DFT results

When TaMoRh6 [P-6m2] is calculated with MS1, the theoretical E_gap is 0.00 eV. When EuMn2As2 [P-3m1] is calculated with r²SCAN (remark: not the ground state; doubtful), the lowest ω_opt(Γ) (< 0 if imaginary) is 94.10 1/cm. We ran SCAN on Ca2PtPd [P4/mmm] and found that its density of electronic states g(E) within roughly 0.2 eV on either side of the Fermi level is 0.254 states/eV per atom and its average vF is 7.373 10⁵ m/s. We ran HSE12 on MgZnZr6O2 [Fm-3m] (remark: doubtful: the cell and its end members may not have kept one structure) and found that its mixing energy relative to MgZr3O and ZnZr3O in the Pm-3m structure is 6.410 meV atom⁻¹. When MnGaAl [P42/mmc] is calculated with PBEsol, the aggregate shear-wave velocity VS is 3.739 km/s and the Debye temperature ΘD from the average sound velocity is 495.3 K. When low cristobalite (silicon dioxide) (+1% equibiaxial strain in (001), other strain components zero) is calculated with evGW0@PBEsol, the theoretical smallest direct gap is 8.970 eV. In experiments on unstrained SiO2 (P42/mnm), the optical gap is 8.75 eV (single crystal, 290 K, optical absorption threshold). We ran MEAM (force field) on CsCl-type PdCu and found that its V/N is 12.7 Å³ per atom. In the lab, it shows a volume of 13.34 Å³/atom (diffraction). We ran HISS+SOC on Mg3Ir2ZnSi2 [P3m1] and found that its density of electronic states g(E) within roughly 0.2 eV on either side of the Fermi level is 0.166 states/eV per atom. We ran HSE06 on Ta2V2WRu [P4mm] and found that its theoretical E_gap is 0.00 eV. We ran r2SCAN+D3(BJ) on I3F [Cmc21] (remark: without LO-TO splitting) and found that its highest optical phonon frequency at Γ is 412 1/cm. We ran r2SCANh on CsRbAgSb [Ama2] and found that its theoretical E_gap is 1.96 eV. When Cu2SnS2Se [Imm2] is calculated with PBEsol, the V/N is 20.5 Å³ per atom. We ran HISS+SOC on VW [Fd-3m] (remark: without LO-TO splitting) and found that its highest optical phonon frequency at Γ is 292 1/cm. We ran MACE-MPA-0 (machine-learned potential) on Ta4GeP3 [C2] and found that its Debye temperature ΘD from the average sound velocity is 404.0 K. When CsRbLi2Zn2S4 [C2] is calculated with LDA, the V/N is 21.3 Å³ per atom. We ran HSE06 on o-diphosphorus pentoxide and found that its theoretical smallest direct gap is 7.430 eV. When Ti4NbCo3 [P4/mmm] is calculated with r²SCAN (remark: doubtful: the cells may be in different spin or electronic states, so their differences needn't come from the stated change), the heat of formation is -0.30 eV atom⁻¹. We ran r²SCAN on Bi2InTe3SeCl [Cm] and found that its ω_max(Γ) of the simulation cell is 181.4 1/cm. When Ag [Fm-3m] (-0.75% biaxial strain in the (110) plane) is calculated with LDA, the V/N is 15.9 Å³ per atom. Experimentally, unstrained Ag (Fm-3m) has a volume of 17.06 Å³/atom (diffraction). When Ag2Ga2S3Te [C2] is calculated with r²SCAN (remark: without LO-TO splitting), the highest optical phonon frequency at Γ is 343 1/cm. When CoGa2 [P4/mmm] is calculated with PBEsol, the C13 is 86.43 GPa, the C33 is 308.8 GPa, the C44 is 65.44 GPa, the polarization-averaged intraband plasma energy is 5.896 eV, the intraband plasma frequency ωp (E ∥ ab) is 6.421 eV and the Drude plasma energy ħω_p along the c axis is 4.672 eV. We ran r²SCAN on In4AlSb5 [R3m] (remark: without LO-TO splitting) and found that its highest optical phonon frequency at Γ is 311 1/cm. When Ca2MgPAs [Cmc21] is calculated with PBEsol, the aggregate shear-wave velocity VS is 3.303 km/s and the Debye temperature ΘD from the average sound velocity is 378.5 K. We ran r²SCAN on TiSi3C4 [Amm2] (under uniaxial strain of +2.25% in the [010] direction, other dimensions fixed) and found that its average distance from each atom to its closest neighbor is 1.918 Å, its shortest Si–neighbor distance in the first coordination shell is 1.901 Å and its maximum first-shell Si–neighbour separation r_max is 1.966 Å. When NaCl-type yttrium arsenide is calculated with r²SCAN, the V/N is 24.7 Å³ per atom. Experiment gives YAs (Fm-3m) a volume of 24.21 Å³/atom (diffraction). We ran SevenNet-0 (machine-learned potential) on CuAs3O8 [C2/m] and found that its V/N is 14.3 Å³ per atom. We ran PBEsol on ZnHg3S2Te2 [R3m] (remark: without LO-TO splitting) and found that its highest optical phonon frequency at Γ is 272 1/cm. We ran PBEsol on CsIrTe2 [P63/mmc] and found that its C13 is 28.40 GPa, its C33 is 56.75 GPa, its C44 is 23.61 GPa, its Poisson's ratio (Voigt–Reuss–Hill average) is 0.271, its polycrystalline longitudinal sound velocity is 3.242 km/s and its aggregate shear-wave velocity VS is 1.818 km/s. When Ag3In [I4/mmm] is calculated with HSE06, the density of electronic states g(E) within roughly 0.2 eV on either side of the Fermi level is 0.255 states/eV per atom and the average vF is 14.57 10⁵ m/s. We ran M11 on chalcopyrite silver indium telluride (under biaxial strain of -2.4% in the (100) plane) and found that its theoretical E_gap is 5.07 eV. Measurements on unstrained AgInTe2 (I-42d) find a band gap of 1.04 eV. We ran TM on CaCo2Ge2 [I4/mmm] and found that its heat of formation is -0.49 eV atom⁻¹. We ran r2SCAN+D3(BJ) on NaVOCl4 [C2] and found that its bulk modulus is 18 GPa.